Calculated properties

At the HSE06 hybrid DFT level, V_Ga^× (site 1 of 2) in ordered In0.5Ga0.375Al0.125P (Cm) (32-atom host supercell) (remark: doubtful: the moment doesn't fit the electron count, so bands are partly filled on this k-mesh) shows a computed largest energy gap near the Fermi level of 0.879 eV, a computed energy gap between occupied and unoccupied states of 0.000 eV, a net μ_spin per cell of 1.5 Bohr magnetons and a maximum spin magnetic moment on a single atom of 0.442 Bohr magnetons.

At the DFT (PBEsol) level, BiInNa2I6 (R3) shows a computed largest energy gap near the Fermi level of 1.420 eV and a computed energy gap between occupied and unoccupied states of 1.420 eV.

At the DFT (PBEsol) level, Nb_V (site 1 of 2) in V2BaO6 (C222) (substitution level 1/6) shows a computed largest energy gap near the Fermi level of 2.784 eV and a computed energy gap between occupied and unoccupied states of 2.784 eV.

According to HISS, Na_Li^× in LiNaPo (P4/nmm) (24-atom host supercell) has a computed largest energy gap near the Fermi level of 2.179 eV and a computed energy gap between occupied and unoccupied states of 2.179 eV.

According to RS-DDH, Sb_S (site 2 of 5) in ordered Cd0.125Zn0.875S0.625Se0.375 (P3m1) (substitution level 1/15) (remark: doubtful: the k-mesh, or the interpolation on it, may be too coarse) has a computed largest energy gap near the Fermi level of 1.735 eV, a net μ_spin per cell of 0.000 Bohr magnetons and a maximum spin magnetic moment on a single atom of 0.000 Bohr magnetons.

At the HSEsol level, Fe_B (site 2 of 4) in β-B3Si (substitution level 1/48) (remark: doubtful: the cell isn't fully relaxed) shows a computed largest energy gap near the Fermi level of 1.289 eV, a computed energy gap between occupied and unoccupied states of 1.289 eV, a net μ_spin per cell of 1 Bohr magnetons and a maximum spin magnetic moment on a single atom of 1.220 Bohr magnetons. Measurements on undoped B3Si (Imma) find a band gap of 2.0 eV (diffuse reflectance).

According to HSE06 hybrid DFT, Mn_W in cubic WO3 (substitution level 1/8) (remark: doubtful: the moment doesn't fit the electron count, so bands are partly filled on this k-mesh) has a computed largest energy gap near the Fermi level of 0.941 eV, a computed energy gap between occupied and unoccupied states of 0.000 eV, a net μ_spin per cell of 3.5 Bohr magnetons and a maximum spin magnetic moment on a single atom of 2.751 Bohr magnetons. In the lab, undoped WO3 (P21/c) shows a band gap of 2.7 eV.

At the r2SCAN meta-GGA level, V_Ba^× (4-fold site) in PtBa3O4 (I4/mmm) (32-atom host supercell) shows a computed largest energy gap near the Fermi level of 2.072 eV and a computed energy gap between occupied and unoccupied states of 0.000 eV.

At the HSE06 hybrid DFT level, V_Sn^× (site 1 of 4) in ordered Sn0.5Ge0.5Se0.125Te0.875 (P1) (32-atom host supercell) shows a computed largest energy gap near the Fermi level of 0.727 eV and a computed energy gap between occupied and unoccupied states of 0.000 eV.

According to HSE06 hybrid DFT, Rb_Cs in CaCsN3O6 (R3) (substitution level 1/4) has a computed largest energy gap near the Fermi level of 4.736 eV and a computed energy gap between occupied and unoccupied states of 4.736 eV.

At the HSE06 hybrid DFT level, Ga_Ge in HgAg2GeSSe3 (Cm) (substitution level 1/4) shows a computed largest energy gap near the Fermi level of 0.728 eV and a computed energy gap between occupied and unoccupied states of 0.000 eV.

According to HSE06 hybrid DFT, As_Se (site 1 of 4) in Cd3PbSe4 (Pm) (6.25% As-doped) has a computed largest energy gap near the Fermi level of 0.324 eV, a computed energy gap between occupied and unoccupied states of 0.221 eV, a net μ_spin per cell of 1 Bohr magnetons and a maximum spin magnetic moment on a single atom of 0.199 Bohr magnetons.

According to HSE06 hybrid DFT, v_Se^× (next to 3 Mn and 1 V) in Mn2VSe3 (Pm) (24-atom host supercell) has a computed largest energy gap near the Fermi level of 0.538 eV, a computed energy gap between occupied and unoccupied states of 0.538 eV, a net μ_spin per cell of 0.000 Bohr magnetons and a maximum spin magnetic moment on a single atom of 4.365 Bohr magnetons.

According to DSH, GaAuSe2 (Cc) has a computed largest energy gap near the Fermi level of 1.960 eV and a computed energy gap between occupied and unoccupied states of 1.960 eV.

According to PBE0, ordered In0.75Ga0.25As (Pm) has a computed largest energy gap near the Fermi level of 0.991 eV and a computed energy gap between occupied and unoccupied states of 0.991 eV. Measurements on In0.75Ga0.25As (alloy, F-43m) find a band gap of 0.57 eV (13 K, photoluminescence).

At the HSE06 hybrid DFT level, V_O^× (site 7 of 8) in Ti2HfGeO8 (Pm) (24-atom host supercell) shows a computed largest energy gap near the Fermi level of 3.219 eV and a computed energy gap between occupied and unoccupied states of 1.646 eV.

According to DFT-LDA, Al_As^× (next to 2 Al and 2 Ga) in ordered Ga0.8Al0.2P0.6As0.4 (Cm) (30-atom host supercell) (remark: doubtful) has a computed largest energy gap near the Fermi level of 0.480 eV.

At the r2SCAN meta-GGA level, Sn_Ge^× (site 2 of 5) in ordered Sn0.1Si0.4Ge0.5 (Imm2) (30-atom host supercell) shows a computed largest energy gap near the Fermi level of 0.501 eV and a computed energy gap between occupied and unoccupied states of 0.501 eV.

According to PBE0, In_Al in AlCuIrNb (F-43m) (substitution level 1/8) has a computed largest energy gap near the Fermi level of 1.134 eV and a computed energy gap between occupied and unoccupied states of 1.134 eV.

According to HSE06 hybrid DFT, Te_Cl (site 1 of 3) in ordered CsSnCl2.5I0.5 (Amm2) (substitution level 1/20) (remark: doubtful) has a computed largest energy gap near the Fermi level of 1.052 eV.

At the r2SCAN50 level, SbTe (P-3m1) (remark: doubtful) shows a computed largest energy gap near the Fermi level of 0.888 eV and a computed energy gap between occupied and unoccupied states of 0.888 eV.

At the DFT-LDA level, ZnLi2GeSe4 (Pc) shows a computed largest energy gap near the Fermi level of 1.810 eV and a computed energy gap between occupied and unoccupied states of 1.810 eV. When it is measured, the band gap is 1.86 eV (monoclinic).

According to HSE06 hybrid DFT, Bi_Sb (next to 4 In) in AlIn5P3Sb3 (Cm) (substitution level 1/9) has a computed largest energy gap near the Fermi level of 0.436 eV and a computed energy gap between occupied and unoccupied states of 0.436 eV.

At the DD-RSH-CAM level, Bi substituting for Te (next to 1 Cd and 3 Zn) in CdZn2Te3 (Cmc21) (1 in 18) shows a computed largest energy gap near the Fermi level of 1.282 eV and a maximum spin magnetic moment on a single atom of 0.248 Bohr magnetons.